Simulation summary

Q: What does r2SCAN give for MnNiSi2 in P2_1/m?
A: The volume is 12.5 Å³/atom.

Task: estimate the vdW-DF-cx result for SbSe4I in C2/m.
Answer: volume 28.2 Å³/atom

Task: estimate the r2SCAN result for Nd2Rh4Sn3 in Cmce.
Answer: volume 20.2 Å³/atom

Task: estimate the r2SCAN result for V2As24O41 in P222.
Answer: volume 12.9 Å³/atom

Task: estimate the HSE06+D3 result for ilmenite-type lithium metaarsenate.
Answer: volume 9.1 Å³/atom
Experimentally, it has a volume of 9.48 Å³/atom (diffraction).

Q: What does r²SCAN+rVV10 give for Sc4CoTe in Pnma?
A: The volume is 20.7 Å³/atom.

Q: What does r2SCAN give for Ba2Ni2I in P-6m2?
A: The volume is 30.4 Å³/atom.

Task: estimate the HSE06 result for Mg2Zn3SeS4 in I-4m2.
Answer: volume 21.7 Å³/atom

Task: estimate the r²SCAN+U result for MnFeSiO4 in Pnma.
Answer: volume 11.3 Å³/atom

Task: estimate the r2SCAN result for B19 MoRh in Pmma.
Answer: volume 14.5 Å³/atom

Q: What does r2SCAN give for LiBaGe2 in Pnma?
A: The volume is 25.7 Å³/atom.

Q: What does r²SCAN+U give for SrPrCoO4 in I4mm?
A: The volume is 12.5 Å³/atom.

Q: What does r2SCAN give for Mg2IrAl in F-43m?
A: The volume is 15.6 Å³/atom.

Q: What does r²SCAN+U give for BaV3O8 in P21/m?
A: The volume is 13.5 Å³/atom.

Task: estimate the r2SCAN result for EuSnI4 in P2/m.
Answer: volume 45.0 Å³/atom

Task: estimate the r²SCANh result for chalcopyrite-type zinc germanium diphosphide.
Answer: volume 19.9 Å³/atom
When it is measured, the volume is 20.05 Å³/atom (diffraction).